According to vdW-DF3-opt1, trigonal Si₂CGe in P3m1 (under biaxial strain of +2.4% in the (0001) plane) has a D(E) averaged from about 0.2 eV below to about 0.2 eV above E_F of 0.188 states/eV per atom, an average v_F of 4.102 10⁵ m/s, a strain-induced change in total energy of 11.45 meV atom⁻¹ and an average in-plane stress (tensile positive) of 5.036 GPa. At the DFT-r2SCAN level, tetragonal ZnLiPO₄ in I4̄ shows a calculated minimum direct band gap of 5.824 eV. At the DFT-PBEsol level, rhombohedral Zn₃Mg₂S₄Te in R3m (under biaxial strain of +0.75% in the (0001) plane) shows a calculated bandgap energy of 0.16 eV. At the PBEsol+DMFT level, trigonal Ti₂N in P3̄m1 (under +3.6% shear between [112̄0] and [11̄00]) shows a long-time d-shell moment in the paramagnet (maximum over sites) of 0.142 μ_B, a maximum instantaneous local moment of a d shell of 1.540 μ_B and a QP mass enhancement of 1.188. At the MS0 level, monoclinic PbLi₂GeSeS₃ in Cm shows a m_e* of 0.44 m0. At the DFT-PBEsol level, cubic InCu₄Mn in F4̄3m shows a heat of formation of 0.06 eV per atom. According to DFT-HSE06, tetragonal GaP in P4₂/mnm (remark: doubtful: it includes the strain energy of another functional's geometry) has a ΔE relative to the ZB phase of 84.79 meV atom⁻¹. According to PET-OMat-S+D3(BJ) (machine-learned potential), orthorhombic HfLi₂K₂Te₄ in C222 has a minimum optical phonon frequency ω_min at the Γ point (imaginary modes negative) of 32.71 cm^-1. According to PET-OMat-S (machine-learned potential), monoclinic SnIrTe in P2₁/c (under biaxial strain of -4.5% in the (001) plane) (remark: without LO-TO splitting) has an ω_max(Γ) of 242 cm^-1. According to TM, LaPdPb2Si in I4mm has a calculated bandgap energy of 0.00 eV. According to PET-OMat-S (machine-learned potential), Mg4NiGa in I422 has a Hill-averaged shear modulus G_H of 24.63 GPa, a Hill Young's modulus E_H of 64.72 GPa, a second-order elastic constant C11 of 74.96 GPa, a second-order elastic constant C12 of 55.93 GPa, a second-order elastic constant C13 of 39.65 GPa and a second-order elastic constant C33 of 101.2 GPa. At the DFT (LDA) level, BaSr2PbSb2O in I4mm shows a heat of formation of -1.43 eV per atom. At the PET-OMat-S (machine-learned potential) level, CdSnZn2Te4 in I-4 (remark: without LO-TO splitting) shows an ω_max(Γ) of 160 cm^-1. According to DFT-HSE06, scheelite-type VYO₄ has a cell length a of 5.015 angstrom, a c-axis lattice parameter of 11.21 angstrom, a theoretical density of 4.803 g/cm3 and a nearest-neighbor distance averaged over all atoms of 1.816 angstrom. In the lab, VYO4 (I41/a) shows a = 5.032, c = 11.233 Å (powder, synchrotron X-ray diffraction). In the lab, VYO4 (I41/amd) shows a density of 4.23 g/cm³ (single crystal, 300 K). At the LAK level, monoclinic Ir₅Ta in P2/m shows a D(E) averaged from about 0.4 eV below to about 0.4 eV above E_F of 0.605 states/eV per atom. According to DFT-PBEsol, SrCa5Sb3At3 in Cm (at 6 GPa) has a minimum optical phonon frequency ω_min at the Γ point (imaginary modes negative) of 46.19 cm^-1. According to DFT (LDA), cubic BiPbCu in F4̄3m has a volume per atom of 24.2 Å³/atom. According to PET-OMAD-S (machine-learned potential), monoclinic AgCu₃Ba₂O₄ in C2/m (-1% uniaxial deformation along [010]) has a strain-induced change in total energy of 0.426 meV atom⁻¹ and a stress along the uniaxial loading direction (positive for tension) of -0.834 GPa. According to EV93, orthorhombic AlCsTe₂ in Ama2 has a m_e* of 0.75 m0. According to PET-MAD-S 1.6 (machine-learned potential), orthorhombic CuYSrSe₃ in Cmcm has a minimum optical phonon frequency ω_min at the Γ point (imaginary modes negative) of 47.83 cm^-1. According to PBEsol+DMFT, trigonal Ti₂TaN₃ in P31m has a long-time d-shell moment in the paramagnet (maximum over sites) of 0.121 μ_B, a maximum instantaneous local moment of a d shell of 1.461 μ_B and a QP mass enhancement of 1.108. At the DFT-r2SCAN level, Cd2SSe in R3m (-3% biaxial strain in the (0001) plane) shows a (0001) out-of-plane strain of 2.728 %. According to DFT-PBEsol, Ca4La4IrRu in I4/mmm (+0.5% biaxial strain in the (001) plane) has a volume per atom of 35.1 Å³/atom. According to rVV10, hexagonal MoTe₂ in P6̄m2 has a volume per atom of 27.3 Å³/atom. As measured, MoTe2 (P63/mmc) has a volume of 24.96 Å³/atom (diffraction).